orthorhombic CuIn<sub>4</sub>Ni<sub>6</sub>Pd (space group Pmm2) by PET-OMat-S (machine-learned potential) -> formation energy -0.04 eV per atom
tetragonal NiPd (space group P4/nmm) by PET-OMat-S (machine-learned potential) -> arithmetic mean of the Voigt and Reuss shear moduli 64.43 GPa, VRH Young's modulus 172.6 GPa, elastic constant C<sub>11</sub> 265.2 GPa, elastic constant C<sub>12</sub> 117.5 GPa, elastic constant C<sub>13</sub> 159.7 GPa, elastic constant C<sub>33</sub> 207.1 GPa
AsGa2AlN4 (space group P-4m2), at 9 GPa by LDA -> calculated band gap 0.00 eV
cubic ordered Ga<sub>0.75</sub>Al<sub>0.25</sub>N (space group P-43m), under biaxial strain of -1% in the (001) plane by PBE0@PBE -> calculated band gap 4.36 eV; vs observed: Ga0.75Al0.25N (alloy, amorphous): optical gap 4.1 eV (film, from transmission cutoff near 300 nm, UV-visible transmission)
trigonal Ge<sub>2</sub>SbScTe<sub>5</sub> (space group P3m1), (0001)-plane biaxial strain: +2%, cell clamped out of plane by rev-vdW-DF2 -> energy relative to the unstrained structure 7.230 meV per atom, average in-plane normal stress (+ tensile, − compressive) 1.875 GPa
2H-SSeW by optB88-vdW -> atomic volume 19.9 A^3/atom
tetragonal AlBiO<sub>6</sub>Sr<sub>2</sub> (space group P4/mmm) by vdW-DF2 -> calculated band gap 0.00 eV
orthorhombic AlCoNiPt (space group Pmmm), [001] axis strained uniaxially by +2% by PBEsol -> magnetic moment per atom 0.45 μ_B/atom
orthorhombic CaHf<sub>2</sub>O<sub>6</sub>Pb (space group Amm2) by PBE0@PBE -> calculated band gap 5.11 eV
trigonal CoNi<sub>2</sub>Si<sub>6</sub> (space group P-3m1), under biaxial strain of +1.5% in the (0001) plane by PBE -> cell parameter a 3.878 Å, unit cell dimension c 9.269 Å, density 4.744 g cm⁻³, mean nearest-neighbor separation 2.325 Å, d<sub>min</sub>(Co–first shell) 2.284 Å, maximum first-shell bond length around cobalt 2.349 Å
rhombohedral ordered Ga<sub>0.5</sub>Al<sub>0.5</sub> (space group R-3m), applied [1-100]–[0001] shear of +1.5% by LDA -> density of states within about 0.2 eV of the Fermi energy 0.393 states/eV per atom, average Fermi velocity 14.25 10⁵ m/s, energy relative to the unstrained structure -0.004 meV per atom, shear stress component -0.004 GPa
orthorhombic ordered Ti<sub>0.25</sub>Zr<sub>0.75</sub>O<sub>2</sub> (space group C222) by MACE-MPA-0+D3(BJ) (machine-learned potential) (remark: without LO-TO splitting) -> highest-frequency Γ mode without LO–TO splitting 755 1/cm
PtNi7Si8 (space group Cm) by MACE-MPA-0 (machine-learned potential) -> atomic volume 12.5 A^3/atom
cubic HgF<sub>2</sub> (mercury difluoride) (space group Fm-3m) by LDA+U -> K<sub>0</sub> 120 GPa; vs observed: bulk modulus 94.4 GPa (powder, high-pressure X-ray diffraction)
Al3P2As (space group P3m1) by LDA -> harmonic mean of the directional hole effective masses 0.307 m_0
trigonal BrIMg (space group P3m1), [11-20] axis strained uniaxially by +0.8% by PBE+D3(BJ) -> lowest zone-center optical phonon frequency (negative if imaginary) 77.84 1/cm
rhombohedral barium metatitanate, external pressure of 4 GPa by PBEsol (remark: doubtful: it includes the strain energy of another functional's geometry) -> ΔH relative to Pm-3m 1.10 meV per atom
CdBr<sub>2</sub> (cadmium dibromide), two-dimensional structure by rSCAN -> formation energy -1.17 eV per atom
hexagonal In<sub>2</sub>Sr (space group P6/mmm) by SCAN -> atomic volume 30.6 A^3/atom
NaScRu2O6 (space group I-42m) by PBEsol -> atomic volume 10.9 A^3/atom
MgY2NiCd (space group Cmmm) by PET-OMat-S (machine-learned potential) -> lowest zone-center optical phonon frequency (negative if imaginary) 62.21 1/cm
Mg5Zn2O7 (space group Immm) by SevenNet-l3i5 (machine-learned potential) (remark: without LO-TO splitting) -> highest-frequency Γ mode without LO–TO splitting 576 1/cm
hexagonal dilithium peroxide (space group P6<sub>3</sub>/mmc), +1% [11-20] uniaxial strain, lateral dimensions fixed by HSE06@PBE -> calculated band gap 4.43 eV; vs observed: unstrained LiO (P63/mmc): optical gap 3.0 eV (powder, 295 K, UV/Vis diffuse reflectance)
hexagonal Sb (elemental antimony) (space group P6<sub>3</sub>/mmc) by PBE+D3(BJ) -> density of states within about 0.4 eV of the Fermi energy 0.651 states/eV per atom, energy difference ΔE with respect to the Pm-3m phase 200.7 meV per atom